When YF3 (Pm-3m, no. 221) is calculated with DFT-PBEsol, the Hill-averaged Poisson ratio is 0.329.
We ran DFT-PBEsol on normal spinel Mg2TiO4 (Fd-3m) (on the lattice of Fe2TiO4) and found that its Hill-averaged Poisson ratio is 0.277, its polycrystalline P-wave velocity is 8.584 km/s, its shear sound speed (polycrystalline) is 4.767 km/s and its θ_D from the mean sound velocity is 720.5 K. When unstrained Mg2TiO4 (spinel, Fd-3m) is measured, the longitudinal speed of sound is 8.48 km/s (polycrystal) and the transverse speed of sound is 4.67 km/s (polycrystal).
We ran DFT (LDA) on rocksalt InN (Fm-3m, no. 225) and found that its Hill-averaged Poisson ratio is 0.260, its polycrystalline P-wave velocity is 6.243 km/s, its shear sound speed (polycrystalline) is 3.555 km/s and its θ_D from the mean sound velocity is 511.6 K. When InN (wurtzite, P63mc) is measured, the Debye temperature is 660 K (calorimetric, calorimetry).
When Cu3TaTe4 (P-43m) is calculated with r²SCAN+rVV10, the Hill-averaged Poisson ratio is 0.231, the polycrystalline P-wave velocity is 3.167 km/s, the shear sound speed (polycrystalline) is 1.873 km/s and the θ_D from the mean sound velocity is 209.4 K.
When Hf3NbC4 (Pm-3m, no. 221) is calculated with DFT-PBEsol, the Hill-averaged Poisson ratio is 0.203, the polycrystalline P-wave velocity is 6.770 km/s, the shear sound speed (polycrystalline) is 4.133 km/s and the θ_D from the mean sound velocity is 595.7 K.
When zinc-blende ZnS (F-43m) is calculated with DFT-PBE, the Hill-averaged Poisson ratio is 0.292, the polycrystalline P-wave velocity is 5.295 km/s, the shear sound speed (polycrystalline) is 2.868 km/s and the θ_D from the mean sound velocity is 349.8 K. As measured, it has a Poisson's ratio of 0.29 (sphalerite, CVD material), a longitudinal speed of sound of 5.51 km/s (β), a transverse speed of sound of 2.776 km/s (295 K, Voigt-Reuss-Hill average of measured elastic constants) and a Debye temperature of 315 K (cubic, 300 K).
We ran DFT-r2SCAN on MgW2 (Fd-3m, no. 227) and found that its Hill-averaged Poisson ratio is 0.328, its polycrystalline P-wave velocity is 4.681 km/s, its shear sound speed (polycrystalline) is 2.370 km/s and its θ_D from the mean sound velocity is 301.5 K.
We ran DFT-PBEsol on La3AlP (Pm-3m, no. 221) and found that its Hill-averaged Poisson ratio is 0.268, its polycrystalline P-wave velocity is 4.368 km/s, its shear sound speed (polycrystalline) is 2.460 km/s and its θ_D from the mean sound velocity is 253.0 K.
When YIn3 (Pm-3m) (on the lattice of YTl3) is calculated with DFT-r2SCAN, the Hill-averaged Poisson ratio is 0.297, the polycrystalline P-wave velocity is 3.188 km/s, the shear sound speed (polycrystalline) is 1.714 km/s and the θ_D from the mean sound velocity is 191.1 K.
When bromargyrite (AgBr) (initial space group P21/m) is calculated with r²SCAN+D3(BJ)+SOC, the Hill-averaged Poisson ratio is 0.399, the polycrystalline P-wave velocity is 3.097 km/s, the shear sound speed (polycrystalline) is 1.270 km/s and the θ_D from the mean sound velocity is 149.2 K. In experiments on AgBr (Fm-3m), the Poisson's ratio is 0.401 (isotropic-solid value), the longitudinal speed of sound is 2.9 km/s and the Debye temperature is 140 K (calorimetric, Debye fit near T = 0.3 theta).
When BaCaNb2O6 (Fm-3m, no. 225) (in the BaSrNb2O6 lattice) is calculated with DFT-r2SCAN, the Hill-averaged Poisson ratio is 0.295, the polycrystalline P-wave velocity is 7.158 km/s, the shear sound speed (polycrystalline) is 3.857 km/s and the θ_D from the mean sound velocity is 538.5 K.
When TaMo3C4 (Pm-3m, no. 221) is calculated with DFT-r2SCAN, the Hill-averaged Poisson ratio is 0.275, the polycrystalline P-wave velocity is 7.634 km/s, the shear sound speed (polycrystalline) is 4.255 km/s and the θ_D from the mean sound velocity is 642.8 K.
We ran GFN1-xTB (tight binding) on SnGe7 (P-43m, no. 215) and found that its Hill-averaged Poisson ratio is 0.309, its Vickers hardness (empirical model) is 4.596 GPa, its polycrystalline P-wave velocity is 4.615 km/s, its shear sound speed (polycrystalline) is 2.426 km/s and its θ_D from the mean sound velocity is 275.6 K.
When TiPtSi (F-43m) is calculated with optB88-vdW, the Hill-averaged Poisson ratio is 0.324, the polycrystalline P-wave velocity is 5.364 km/s, the shear sound speed (polycrystalline) is 2.739 km/s and the θ_D from the mean sound velocity is 354.4 K.
When cubic ZrOS is calculated with DFT-PBEsol, the Hill-averaged Poisson ratio is 0.331, the polycrystalline P-wave velocity is 6.602 km/s, the shear sound speed (polycrystalline) is 3.318 km/s and the θ_D from the mean sound velocity is 445.1 K.
When Al2NP (P3m1, no. 156) is calculated with DFT-PBE, the Hill-averaged Poisson ratio is 0.284, the Vickers hardness (empirical model) is 8.474 GPa, the polycrystalline P-wave velocity is 8.310 km/s, the shear sound speed (polycrystalline) is 4.564 km/s and the θ_D from the mean sound velocity is 610.9 K.
When Ca2Si (Fm-3m, no. 225) is calculated with DFT-PBE, the Hill-averaged Poisson ratio is 0.227, the polycrystalline P-wave velocity is 5.989 km/s, the shear sound speed (polycrystalline) is 3.561 km/s and the θ_D from the mean sound velocity is 375.1 K.
We ran DFT (LDA) on zincblende BeSe and found that its Hill-averaged Poisson ratio is 0.225, its polycrystalline P-wave velocity is 5.988 km/s, its shear sound speed (polycrystalline) is 3.566 km/s and its θ_D from the mean sound velocity is 462.2 K.
We ran DFT-PBEsol on rocksalt ScAs and found that its Hill-averaged Poisson ratio is 0.241, its polycrystalline P-wave velocity is 5.860 km/s, its shear sound speed (polycrystalline) is 3.422 km/s and its θ_D from the mean sound velocity is 417.1 K.
When LaB6 (Pm-3m) is calculated with DFT-r2SCAN, the Hill-averaged Poisson ratio is 0.195, the polycrystalline P-wave velocity is 8.779 km/s, the shear sound speed (polycrystalline) is 5.403 km/s and the θ_D from the mean sound velocity is 817.6 K. Measurements on it find a Poisson's ratio of 0.2 and a Debye temperature of 404 K (298 K, from elastic constants).
When C15 Ni2Y is calculated with DFT (LDA), the Hill-averaged Poisson ratio is 0.330, the polycrystalline P-wave velocity is 5.239 km/s, the shear sound speed (polycrystalline) is 2.639 km/s and the θ_D from the mean sound velocity is 363.6 K. As measured, Ni2Y (F-43m) has a Debye temperature of 295 K (polycrystal, calorimetric, Cp/T against T² below 4 K).
We ran DFT-PBEsol on diamond-cubic Ge (Fd-3m, no. 227) and found that its Hill-averaged Poisson ratio is 0.212, its Vickers hardness (empirical model) is 7.258 GPa, its polycrystalline P-wave velocity is 4.991 km/s, its shear sound speed (polycrystalline) is 3.016 km/s and its θ_D from the mean sound velocity is 349.9 K. Experiment gives it a Poisson's ratio of 0.26 (diamond, 300 K), a microindentation hardness of 800 kgf/mm², or 7.85 GPa (single crystal), a longitudinal speed of sound of 5400 m/s, a transverse speed of sound of 3.1 km/s (293 K) and a Debye temperature of 370 K (diamond).
We ran DFT-PBEsol on rock-salt LaSb (Fm-3m) and found that its Hill-averaged Poisson ratio is 0.270, its polycrystalline P-wave velocity is 3.951 km/s, its shear sound speed (polycrystalline) is 2.220 km/s and its θ_D from the mean sound velocity is 226.4 K. Experiment gives LaSb (Fm-3m) a Debye temperature of 190 K (NaCl type, single crystal).
We ran DFT-PBEsol on K2PtCl6-type Rb2WCl6 and found that its Hill-averaged Poisson ratio is 0.278, its polycrystalline P-wave velocity is 2.497 km/s, its shear sound speed (polycrystalline) is 1.385 km/s and its θ_D from the mean sound velocity is 154.0 K.
When cuprite Cu2O is calculated with rev-vdW-DF2, the Hill-averaged Poisson ratio is 0.470. When Cu2O (Pn-3m) is measured, the Poisson's ratio is 0.455 (Cu2O type, Hill average from single-crystal elastic constants, ultrasonic pulse).
When zincblende CuBr is calculated with PBE+D3, the Hill-averaged Poisson ratio is 0.418, the polycrystalline P-wave velocity is 3.488 km/s, the shear sound speed (polycrystalline) is 1.307 km/s and the θ_D from the mean sound velocity is 155.7 K. In experiments on it, the longitudinal speed of sound is 3.33 km/s (single crystal, low temperature, resonant Brillouin scattering) and the Debye temperature is 207 K (300 K).
We ran DFT-PBE on zincblende HfC and found that its Hill-averaged Poisson ratio is 0.420. Measurements on HfC (cubic, Fm-3m) find a Poisson's ratio of 0.18.
We ran DFT-PBE on Al3Co (Pm-3m, no. 221) and found that its Hill-averaged Poisson ratio is 0.296, its polycrystalline P-wave velocity is 6.936 km/s, its shear sound speed (polycrystalline) is 3.736 km/s and its θ_D from the mean sound velocity is 519.5 K.
When cubic Li3Bi is calculated with DFT (LDA), the Hill-averaged Poisson ratio is 0.182.
When BaCl2 (Fm-3m, no. 225) (in the SrCl2 lattice) is calculated with DFT-PBE, the Hill-averaged Poisson ratio is 0.385, the polycrystalline P-wave velocity is 4.282 km/s, the shear sound speed (polycrystalline) is 1.850 km/s and the θ_D from the mean sound velocity is 202.2 K.
We ran DFT-PBE on YNiBi (F-43m, no. 216) (in the YPtBi lattice) and found that its Hill-averaged Poisson ratio is 0.221, its polycrystalline P-wave velocity is 3.386 km/s, its shear sound speed (polycrystalline) is 2.026 km/s and its θ_D from the mean sound velocity is 226.7 K.
When rocksalt LiF is calculated with SCAN, the Hill-averaged Poisson ratio is 0.206, the polycrystalline P-wave velocity is 7.706 km/s, the shear sound speed (polycrystalline) is 4.686 km/s and the θ_D from the mean sound velocity is 768.5 K. Measurements on LiF (Fm-3m) find a Poisson's ratio of 0.23 (polycrystal, 298 K), a longitudinal speed of sound of 7.154 km/s (rock salt, 298 K, adiabatic, Hill average from single-crystal constants, ultrasonic pulse), a transverse speed of sound of 4.305 km/s (NaCl structure, polycrystal, derived from elastic constants and density, VRH average) and a Debye temperature of 736 K (calorimetric).